How well do first-principles methods describe Os(NH3)4(NO)Cl3 (I4mm)?

Volume: calculated: r2SCAN+rVV10 10.19 Å³/atom | lab: 10.47 Å³/atom (diffraction)